When GaAs (F-43m) is measured, the band gap is 1.42 eV (298 K, direct). GW (G0W0 from PBE) predicts that zinc-blende GaAs (F-43m) has a calculated minimum vertical band gap of 0.996 eV.
PBE predicts that LuScBi₂O₆ (P3m1) has a formation energy per atom of -2.22 eV atom⁻¹.
rVV10 gives BePbS₂ (P-6m2) a cell volume per atom of 25.3 Å3/atom.
PBE+U gives BiMnSr₂O₆ (Fm-3m) a largest atomic spin magnetic moment of 3.560 μB.
PBEsol predicts that TaAlPb₂O₆ (P4/mmm) (remark: doubtful) has a me* of 0.41 m₀.
Measurements on unstrained CdS (F-43m) find a volume of 24.81 Å³/atom (diffraction). Stillinger-Weber (force field) predicts that cadmium sulphide (CdS) (P6₃mc) (+1% (10-10) biaxial strain) has a cell volume per atom of 25.2 Å3/atom.
r2SCAN predicts that ZnCdMg₂O₄ (Pm) has an a-axis lattice constant of 5.326 Å, a b-axis length of 3.319 Å, a c of 5.835 Å, a D_calc of 4.675 g/cm³, a mean nearest-neighbour distance of 1.994 Å and a conventional-cell β of 90.41 degrees.
PBEsol gives lead scandium niobate (Pb₂ScNbO₆) (Amm2) (uniaxial strain ε = +1% along [100]) a distance from Nb to its farthest first-shell neighbor of 1.964 Å and an average transverse strain of -0.321 %.
PET-OMat-S (machine-learned potential) predicts that Ta3Te5Se (Cm) has a bulk modulus K of 49 GPa.
rSCAN predicts that MoNbSSe₃ (P3m1) has a calculated VBM–CBM gap of 0.00 eV.
HSE06@PBE predicts that a sheet of cadmium chloride (CdCl₂) has an electron affinity of 3.83 eV.
GFN1-xTB (tight binding) gives zinc-blende gallium nitride (F-43m) (uniaxial strain ε = +1.5% along [111]) an energy relative to the unstrained structure of 1.507 meV per atom and an applied uniaxial stress (σ > 0 for tension) of 2.480 GPa.
r2SCAN predicts that barium stannate (BaSnO₃) (R-3c) (remark: doubtful: it includes the strain energy of another functional's geometry) has an energy relative to the Imma phase of 0.01 meV per atom.
In experiments on Se (P3121), the highest zone-centre phonon is 237 cm⁻¹ (trigonal selenium, single crystal, A1, Raman). PET-OMat-S+D3(BJ) (machine-learned potential) gives selenium (Se) (P3₁21) (remark: without LO-TO splitting) a top zone-centre optical mode of 208 cm^-1.
PBEsol gives AuCa₂As (Fm-3m) (+3% (110) biaxial strain) (remark: without LO-TO splitting) a top zone-centre optical mode of 196 cm^-1.
In the lab, unstrained CuGaS2 (chalcopyrite, I-42d) shows a density of 4.35 g/cm³. PBE gives copper gallium sulfide (CuGaS₂) (P3m1) (+1% (10-10) biaxial strain) a c of 6.290 Å, a D_calc of 4.161 g/cm³, a mean nearest-neighbour distance of 2.282 Å, a shortest S nearest-neighbour distance of 2.237 Å, a distance from S to its farthest first-shell neighbor of 2.435 Å and a strain component in the direction normal to (10-10) of -0.846 %.
LDA predicts that Al₂AsP (P3m1) has a C33 of 164.9 GPa, a C44 of 34.00 GPa, a Poisson's ratio (Voigt–Reuss–Hill average) of 0.281, an empirically estimated Vickers hardness of 6.369 GPa, an isotropic aggregate VP of 6.661 km/s and a S-wave velocity of the polycrystalline material of 3.678 km/s.
PBEsol predicts that InScN₂ (R-3m) has a reciprocal of the direction-averaged inverse hole effective mass of 0.410 m₀, a G_VRH of 110.7 GPa, a Young's modulus E in the Hill approximation of 278.3 GPa, a C11 of 380.0 GPa and a C12 of 109.2 GPa.
PET-MAD-S 1.6 (machine-learned potential) gives In2PAs (C2) a formation energy per atom of -0.37 eV atom⁻¹.
PBEsol predicts that AlAgSTe (R3m) has a cell volume per atom of 20.2 Å3/atom.
AM05 gives RbTlSnF6 (P3m1) (remark: doubtful) a reciprocal of the direction-averaged inverse hole effective mass of 3.106 m₀.
As measured, unstrained Ni (Fm-3m) has a volume of 10.94 Å³/atom (diffraction). PBE predicts that nickel (Ni) (+0.75% (001) biaxial strain) has a cell volume per atom of 11.0 Å3/atom.
PBE+D3(BJ) predicts that 3R-tungsten disulfide (R3m) ([1-100]–[0001] shear strain: +3.6%) has a mean nearest-neighbour distance of 2.404 Å, a shortest S nearest-neighbour distance of 2.404 Å and a distance from S to its farthest first-shell neighbor of 2.411 Å.
Experimentally, InAs (F-43m) has a formation enthalpy of -58.6 kJ/mol, or -0.304 eV/atom (298 K). PET-MAD-S 1.6 (machine-learned potential) predicts that indium arsenide (InAs) (P6₃/mmc) has a formation energy per atom of -0.08 eV atom⁻¹.
MEAM (force field) predicts that zinc-blende aluminum nitride (+2% biaxial strain in (111), no Poisson relaxation) has an energy relative to the unstrained structure of 13.26 meV per atom and an average in-plane normal stress (+ tensile, − compressive) of 9.720 GPa.
LDA gives Li2ClI (R-3m) (-3.6% biaxial strain in the (10-10) plane, other dimensions held) (remark: without LO-TO splitting) a top zone-centre optical mode of 382 cm^-1.
PBEsol predicts that Ge₂Ta₂O₇ (Fd-3m) has a calculated VBM–CBM gap of 2.24 eV.
PET-MAD-S 1.6 (machine-learned potential) predicts that ReVTa (Imma) (uniaxial strain ε = +1% along [001]) has an energy relative to the unstrained structure of 0.674 meV per atom and an applied uniaxial stress (σ > 0 for tension) of 1.433 GPa.
LDA predicts that InGaAl2P4 (R3m) (+0.75% uniaxial strain along [0001]) has a calculated minimum vertical band gap of 1.182 eV.
PBE gives RhRu₅ (Pmm2) (uniaxial strain ε = +4.5% along [100]) an average DOS within approximately ±0.4 eV of the Fermi level of 0.961 states/eV per atom, an energy relative to the unstrained structure of 35.21 meV per atom and an applied uniaxial stress (σ > 0 for tension) of 16.85 GPa.
PBEsol predicts that MgCdZn2O4 (Amm2) (+0.8% uniaxial strain along [010]) has a lowest optical-branch frequency at the BZ center (negative for an imaginary mode) of 44.23 cm^-1.
HSE06@PBE gives Zr3SiO8 (P2/m) a calculated VBM–CBM gap of 4.65 eV.